With r²SCAN, we obtain for LaCuGa (space group P63/mmc) an average volume per atom of 22.4 Å^3/atom. With r²SCAN, we obtain for BaCa2La (space group P4/mmm) an average volume per atom of 46.8 Å^3/atom. Calculations on hexagonal Hf-Fe-Al compound HfFeAl (space group No. 189) with r²SCAN yield an average volume per atom of 15.9 Å^3/atom. Calculations on tetragonal tantalum manganese iron carbide (TaMnFe2C) (space group No. 123) with r²SCAN yield an average volume per atom of 11.2 Å^3/atom. With r²SCAN, we obtain for Ni8RhS8 (space group Fm-3m) an average volume per atom of 14.7 Å^3/atom. With r²SCAN, we obtain for cubic cesium silver yttrium fluoride (Cs2AgYF6) (space group No. 225) an average volume per atom of 19.6 Å^3/atom. Calculations on rhombohedral Sr2Mg(BO3)2 (space group No. 166) with r²SCAN yield an average volume per atom of 11.3 Å^3/atom. In experiments on Sr2Mg(BO3)2 (C2/m), the volume is 11.35 Å³/atom (113 K, diffraction). Calculations on rhombohedral Ti8C5O3 (space group No. 166) with r²SCAN yield an average volume per atom of 10.0 Å^3/atom.